Calculated properties

[r2SCAN+rVV10] LaGe (Cmcm): cell volume per atom = 26.6 Å3/atom [observed: volume 26.46 Å³/atom (diffraction)]